[r2SCAN] Sn2(PO4)Cl (Ama2): cell volume per atom = 17.9 A^3/atom [lab value: volume 17.37 Å³/atom (diffraction)]
[r²SCAN+rVV10] RbNaPb2Se3 (P1): cell volume per atom = 31.3 A^3/atom
[r2SCAN] RuIrZn2 (P4/mmm): cell volume per atom = 13.9 A^3/atom
[r2SCAN] BeCrN2 (P63mc): cell volume per atom = 7.6 A^3/atom